PBE run on AgNiCrF₆ in F-43m, #216 finished: calculated direct gap Eg^dir = 1.53 eV
PBE0 run on KHCO₃ in P1, #1 finished: calculated direct gap Eg^dir = 7.57 eV, ρ_calc = 1.98 g/cm³, decomposition energy (negative if stable) = 19 meV/atom
HSE06 run on RaBaOSe in P4/nmm, #129 finished: calculated direct gap Eg^dir = 3.17 eV
HSE06 run on Ca₄SbPO in I4mm, #107 finished: calculated direct gap Eg^dir = 2.03 eV
r2SCAN+U run on Li2V5O13 in P1 finished: calculated direct gap Eg^dir = 1.39 eV
HSE06 run on K₂PdBr₄ in P4/mmm, #123 finished: calculated direct gap Eg^dir = 2.59 eV [experimental value: optical gap 1.82 eV (single crystal, 8 K, optical absorption)]
HSE06 run on Ba₃Lu₂Hf₃O₁₂ in R3, #146 finished: calculated direct gap Eg^dir = 5.84 eV, ρ_calc = 8.59 g/cm³, decomposition energy (negative if stable) = 69 meV/atom
r²SCAN run on NaCaMnO₄ in Fdd2, #43 finished: calculated direct gap Eg^dir = 1.76 eV
r2SCAN+U run on LiFe₃O₄ in P-1, #2 finished: calculated direct gap Eg^dir = 0.59 eV
HSE06 run on CsRb₂P in P6₃/mmc, #194 finished: calculated direct gap Eg^dir = 0.61 eV
HSE06 run on Ba₂AuO₂I in R-3m, #166 finished: calculated direct gap Eg^dir = 3.46 eV, ρ_calc = 6.06 g/cm³
r2SCAN+rVV10 run on Cs₂AgRuCl₆ in Fm-3m, #225 finished: calculated direct gap Eg^dir = 0.70 eV
r2SCANh run on Tl₂WO₄ in Fd-3m, #227 finished: calculated direct gap Eg^dir = 2.71 eV, calculated band gap with SOC = 2.48 eV, ρ_calc = 8.11 g/cm³, decomposition energy (negative if stable) = 40 meV/atom [experimental value: Tl2WO4 (hexagonal): density 7.854 g/cm³]
PBE run on SiO2 in I4132 finished: calculated direct gap Eg^dir = 5.46 eV [experimental value: SiO2 (P42/mnm): optical gap 8.75 eV (single crystal, 290 K, optical absorption threshold)]
PBE run on Cs2SiSe3 in C2/m finished: calculated direct gap Eg^dir = 2.24 eV
r2SCAN+U run on PuVO₄ in I4₁/amd, #141 finished: calculated direct gap Eg^dir = 0.51 eV
HSE06 run on KTbTe₄ in P4/nbm, #125 (remark: 4f levels left out) finished: calculated direct gap Eg^dir = 1.61 eV
HSE06 run on BaCu2Te2 in Pnma finished: calculated direct gap Eg^dir = 1.28 eV
HSE06 run on AgPtAsS₂ in Cmc2₁, #36 finished: calculated direct gap Eg^dir = 1.14 eV
HSEsol run on BaMg5Sb4 in I-4m2 finished: calculated direct gap Eg^dir = 1.15 eV, calculated band gap with SOC = 0.98 eV, ρ_calc = 4.20 g/cm³, decomposition energy (negative if stable) = 36 meV/atom
PBE0 run on Cu(OH)F in P2₁/c, #14 finished: calculated direct gap Eg^dir = 5.29 eV, ρ_calc = 4.16 g/cm³
r²SCAN run on K₂LiCuSe₂ in P-4m2, #115 finished: calculated direct gap Eg^dir = 1.38 eV
HSE06 run on AlAs in Pbam, #55 finished: calculated direct gap Eg^dir = 2.34 eV [experimental value: AlAs (zincblende, F-43m): smallest direct gap 3.02 eV (300 K, earlier measurement quoted from literature)]
HSE06 run on RbBiMgNiO₆ in P312, #149 finished: calculated direct gap Eg^dir = 3.44 eV
r2SCAN+U run on Rb₄ScCr₂F₁₂ in Imma, #74 finished: calculated direct gap Eg^dir = 2.32 eV
r²SCAN run on LiSbS₂ in C2/m, #12, non-spin-polarized finished: calculated direct gap Eg^dir = 1.85 eV
HSE06+D3 run on CdAsO₂Cl in P1, #1 finished: calculated direct gap Eg^dir = 4.68 eV, ρ_calc = 4.79 g/cm³, decomposition energy (negative if stable) = 7 meV/atom
HSE06 run on Pb2MgTeO6 in C2/m finished: calculated direct gap Eg^dir = 4.08 eV
r2SCANh run on Li₅Cu₃S₄ in Pm, #6 finished: calculated direct gap Eg^dir = 2.48 eV, ρ_calc = 3.56 g/cm³, decomposition energy (negative if stable) = 20 meV/atom
r²SCAN run on LiOCN in I-4 finished: calculated direct gap Eg^dir = 5.90 eV
HSE06 run on Pb2SiO3Cl2 in I4/m finished: calculated direct gap Eg^dir = 4.31 eV, calculated band gap with SOC = 3.80 eV
HSE06 run on HfGeS₃ in P2₁/m, #11 finished: calculated direct gap Eg^dir = 1.30 eV